DFT results

DFT (PBEsol) gives tetragonal MgPb2Se2Te (I4/mmm) a formation energy from the elements of -0.64 eV atom⁻¹.

DFT (PBEsol) predicts that cubic TaV (Pm-3m) has a formation energy from the elements of 0.03 eV atom⁻¹.

DFT (LDA) predicts that trigonal CdSSeZn (P3m1) has a formation energy from the elements of -0.68 eV atom⁻¹.

PET-OMAD-S (machine-learned potential) predicts that cubic CsH4Rb3 (Pm-3m) has a formation energy from the elements of -0.18 eV atom⁻¹.

DFT (LDA) gives cubic cadmium sulfide (F-43m) (remark: doubtful: it includes the strain energy of another functional's geometry) a formation energy from the elements of -0.69 eV atom⁻¹. As measured, it has a formation enthalpy of -147.6 kJ/mol (powder, 298 K, oxide melt drop solution calorimetry).

DFT (LDA) gives MoGe (P-6m2) a formation energy from the elements of -0.14 eV atom⁻¹.

MACE-MPA-0 (machine-learned potential) gives wurtzite magnesium selenide a formation energy from the elements of -1.27 eV atom⁻¹. In the lab, MgSe (phase not stated) shows a formation enthalpy of -272.9 kJ/mol, or -1.414 eV/atom.

DFT (LDA) gives L21 AlNbRu2 a formation energy from the elements of -0.63 eV atom⁻¹.

DFT (PBEsol) gives trigonal SiTiW (P3m1) a formation energy from the elements of 0.01 eV atom⁻¹.

DFT (PBE) gives trigonal CN2NbZr2 (P-3m1) (remark: doubtful: it includes the strain energy of another functional's geometry) a formation energy from the elements of -1.25 eV atom⁻¹.

DFT (PBE) predicts that orthorhombic ruthenium diboride has a formation energy from the elements of -0.28 eV atom⁻¹.

SevenNet-l3i5 (machine-learned potential) predicts that tetragonal Co2NbRu (P4/mmm) has a formation energy from the elements of -0.15 eV atom⁻¹.

MACE-MPA-0 (machine-learned potential) gives tetragonal Co2RhTa (P4/mmm) a formation energy from the elements of -0.35 eV atom⁻¹.

PET-OMAD-S (machine-learned potential) predicts that NaN3 (R-3m) has a formation energy from the elements of -0.20 eV atom⁻¹. Experiment gives NaN3 (R-3m) a formation enthalpy of 21.25 kJ/mol (298 K).

DFT (PBEsol) gives tetragonal B3InP4 (I-42m) a formation energy from the elements of -0.09 eV atom⁻¹.

DFT (PBE) gives monoclinic C4CsPd2Rb3 (Cm) (remark: doubtful: it includes the strain energy of another functional's geometry) a formation energy from the elements of 0.02 eV atom⁻¹.

DFT (r2SCAN) gives trigonal CHf2N2Nb (P3m1) a formation energy from the elements of -1.49 eV atom⁻¹.

DFT (PBEsol) gives AuGa2 (Fm-3m) a formation energy from the elements of -0.25 eV atom⁻¹.

DFT (LDA) gives rock-salt ScN (Fm-3m) a formation energy from the elements of -2.32 eV atom⁻¹. In experiments on it, the formation enthalpy is -297.9 kJ/mol (NaCl type, 298 K).

revPBE gives TiMoC (P3m1) a formation energy from the elements of -0.49 eV atom⁻¹.

DFT (PBEsol) gives B2 AlIr a formation energy from the elements of -0.95 eV atom⁻¹. As measured, AlIr (Pm-3m) has a formation enthalpy of -185 kJ/mol (give or take 0.018, by direct synthesis calorimetry).

SCAN gives hexagonal Ga2Y (P6/mmm) (remark: doubtful: it includes the strain energy of another functional's geometry) a formation energy from the elements of -0.82 eV atom⁻¹. Experiment gives Ga2Y (P6/mmm) a formation enthalpy of -204.3 kJ/mol (powder, high-temperature direct synthesis calorimetry).

PET-OMAD-S (machine-learned potential) gives trigonal C2HfSi (P3m1) a formation energy from the elements of -0.03 eV atom⁻¹.

DFT (r2SCAN) gives tetragonal C2SiTi (P-4m2) (remark: doubtful: it includes the strain energy of another functional's geometry) a formation energy from the elements of -0.17 eV atom⁻¹.